Simulation summary

HSE06 run on Cd2As3P (C2) finished: calculated band gap = 1.09 eV
AM05 run on Ba2In2O5 (P4/mmm) (remark: doubtful: the gap is so narrow that the bands may be crossed or inverted) finished: calculated band gap = 0.13 eV; vs measured: Ba2In2O5 (Ima2): optical gap = 2.94 eV (at an unstated temperature, by diffuse reflectance spectroscopy, on a polycrystal)
rev-vdW-DF2 run on ordered LiTlS0.5Te1.5 (C2), (001)-plane biaxial strain: +1% finished: calculated band gap = 0.49 eV
DD-r2SCANH run on CdBiS2I (C2/m), on the lattice of MgBiS2I finished: calculated band gap = 2.62 eV
HSE06 run on D019 Ir3Mo, (0001)-plane biaxial strain: +0.75% finished: calculated band gap = 0.00 eV
evGW0@PBEsol run on copper(I) tetracyanoborate (CuBC4N4) (P-43m), uniaxial [001] strain of -4.5% finished: calculated band gap = 5.72 eV
HSE06 run on Hg2SnGeP4 (I-4) finished: calculated band gap = 0.59 eV
PBEsol+DMFT run on NbZr2HfN4 (Pmm2) finished: calculated band gap = 0.00 eV
HSE06 run on Al2Ni3Ca (P6/mmm), pressurized to 2 GPa finished: calculated band gap = 0.00 eV
LDA run on Li3PSe4 (Pmn21), at 6 GPa finished: calculated band gap = 1.82 eV
HSE06 run on double perovskite NbLa2LiO6, (001)-plane biaxial strain: +1%, cell clamped out of plane finished: calculated band gap = 5.05 eV
r2SCAN+D3(BJ) run on Y2LuLaO6 (Pm) finished: calculated band gap = 4.41 eV
PBEsol run on ordered Ge0.5Si5.5C (R3m), uniaxial [0001] strain of -2.4%, laterally clamped finished: calculated band gap = 0.00 eV
HISS run on SnGe (P-6m2), +1.5% uniaxial strain along [0001] finished: calculated band gap = 0.00 eV
GW (G0W0 from HSE06) run on ordered InP0.5As0.25Sb0.25 (I-4) finished: calculated band gap = 0.81 eV
HSE12 run on Ti2WC3 (Cm), in the WMo2C3 lattice finished: calculated band gap = 0.00 eV